Calculated properties

| Compound | Space group | Theory | Estimated Eem (Ce³⁺, 5d→4f) [eV] |
|---|---|---|---|
| Li2CaMgAl2N4 | P-1 | an estimate of Ce³⁺'s light (PBEsol ΔSCF and a learned potential's force constants, scaled to measurement) | 1.62 |
| GdScO3 | Pnma | an estimate of Ce³⁺'s light (PBEsol ΔSCF and a learned potential's force constants, scaled to measurement) | 3.08 |